Calculated properties

Compound; Symmetry; Case; Method; Remark; Result; lab value
zinc-blende SiGe; F-43m; (110) surface, 15.7 Å film, hydrogen-capped; PBE0@PBE; -; computed E_gap 2.1 eV; Si0.5Ge0.5 (alloy, amorphous): optical gap 1.45 eV (film, hydrogenated a-Si,Ge:H, about 50 at.% Ge, glow discharge, Tauc plot)
Zn4S2SeTe(0 1 0) surface; Cm, No. 8; 8.1 Å thick layer; HSE06@PBE; -; computed minimum vertical band gap 2.956 eV; -
ThOSe; P4/nmm; (100) surface, 4.0 Å film; hybrid DFT (HSE06); -; computed E_gap 3.8 eV; bulk ThOSe (P4/nmm): band gap 1.65 eV (single crystal, single-crystal optical absorption)
stishovite (SiO2); P42/mnm; -; DFT (LDA); -; mean atomic volume 8 Å³ per atom; volume 7.77 Å³/atom (diffraction)
V3MoO6; R3; -; WC; doubtful: it includes the strain energy of another functional's geometry; formation energy per atom -2.1 eV atom⁻¹; -
ordered Hf0.6Zr0.4S2; C2/m, No. 12; -; PBE+D3(BJ); -; mean atomic volume 22 Å³ per atom; -
Zr2HfN3(0 1 0) surface; Immm, No. 71; 4.5 Å thick layer; DFT (r2SCAN); -; E_vac − E_F 2.5 eV; -
Au(1 0 0) surface; I4/mmm, No. 139; 5.1 Å thick layer; DFT-PBE; -; E_vac − E_F 4.8 eV; Au (Fm-3m): work function 5.22 eV ((100) face)
NaSbSSe; R3m, No. 160; neutral H at an interstitial site, simulation box of 28 atoms; DFT-PBE; -; "computed width of the largest electronic gap close to E_F 0.889 eV; computed HOMO-LUMO energy gap ΔE_HL 0.000 eV"; -
cubic ScN; -; -; DFT-PBE; -; D(E) averaged from about 0.2 eV below to about 0.2 eV above E_F 0.020 states/eV per atom; -
NbN(1 1 0) surface; I41md, No. 109; 5.1 Å thick layer; DFT (r2SCAN); -; surface energy σ 3.0 J/m2; -
ordered Sn0.25Si0.25Ge0.5; R3m, No. 160; B on the Si site (site 2 of 2), substituted fraction x = 1/8; PET-MAD-S 1.6 (machine-learned potential); -; substitutional energy 1.2 eV; -
3R-MoSe2; -; 2D slab, 5 monolayers; PBE+D3(BJ); doubtful; conduction band minimum below the vacuum level 4.0 eV; -
CdMg2; Cmcm, No. 63; Pb on the Mg site (next to 6 Cd and 6 Mg), substituted fraction x = 1/24; PET-OMAD-S (machine-learned potential); -; substitutional energy 0.3 eV; -
Rh3Si2(0001) surface; P-3m1, No. 164; 15.1 Å thick layer; revPBE; -; E_vac − E_F 4.3 eV; -
CdI2-type MgI2; -; -; PBE+D3(BJ); -; "unit-cell parameter a 4.121 Å; lattice parameter c 6.826 Å"; a = 4.14, c = 6.9 Å (CdI2 type)
SnTiSr2O6; Fm-3m, No. 225; -; DFT-PBE; -; ε_∞ (isotropic average) 4.943; -
SnZrSr2O6; Fm-3m, No. 225; -; MACE-MPA-0 (machine-learned potential); -; mean atomic volume 14 Å³ per atom; -
MnPt(1 1 0) surface; P4/mmm, No. 123; 10.1 Å thick layer; DFT-PBEsol; not the ground state; computed E_gap 0.0 eV; bulk MnPt (P4/mmm): band gap 0 eV (metallic, no gap)
M'-YTaO4; P2/c; -; PET-OMat-S (machine-learned potential); -; mean atomic volume 13 Å³ per atom; volume 12.22 Å³/atom (diffraction)
CuNi2I6; C2/m; sheet, 2 layers; WC; "not the ground state; doubtful: it includes the strain energy of another functional's geometry"; cleavage energy E_cl 0.0 J/m2; -
HfSSe; P3m1, No. 156; 2D slab, 1 ML; DFT (LDA); doubtful; ionization potential (IP) 6.0 eV; -
Ca2BaF6(0 1 0) surface; Immm, No. 71; 8.7 Å thick layer; PBE+D3; -; conduction band minimum below the vacuum level 2.1 eV; -
SnPb2S3; Immm; (001) surface, 12.4 Å film; DFT-PBEsol; -; surface energy σ 0.4 J/m2; -
Ga3PAs2(11-20) surface; P3m1, No. 156; 7.9 Å thick layer; DFT-PBEsol; -; conduction band minimum below the vacuum level 4.1 eV; -
brucite MgH2O2; -; 2D slab, 1 ML; SevenNet-0+D3(BJ) (machine-learned potential); -; cleavage energy E_cl 0.5 J/m2; -
BaCaZr2O6; I-42m; -; DFT (r2SCAN); -; formation energy per atom -3.6 eV atom⁻¹; -
vacancy-ordered double perovskite Cs2SnBr6; Fm-3m; (111) surface, 6.2 Å film; DFT-PBEsol; -; "mean nearest-neighbour (NN) spacing 2.857 Å; film thickness measured between the outermost atomic centers 3.028 Å; shortest interatomic distance d_min 2.626 Å"; -
NaBiCl4; C2/m; sheet, 2 layers; PBE+D3(BJ); -; cleavage energy E_cl 0.2 J/m2; -
Sn3SSe5; R3; -; PET-OMat-S+D3(BJ) (machine-learned potential); -; "Hill shear modulus 18.99 GPa; modulus of elasticity (Hill average) 48.85 GPa; elastic modulus C11 110.6 GPa; elastic modulus C12 37.47 GPa; elastic modulus C13 19.10 GPa; elastic modulus C33 34.25 GPa"; -
PbTi3; -; film, in (0001) orientation,, around 10 Å in thickness; DFT-PBEsol; doubtful: the cells may be in different spin or electronic states, so their differences needn't come from the stated change; E_vac − E_F 4.3 eV; -
GeBiSbTe4; -; neutral Bi-on-Te antisite (next to 3 Bi) in a sheet, simulation box of 28 atoms; DFT-PBE; doubtful; E_vac − E_F 5.1 eV; -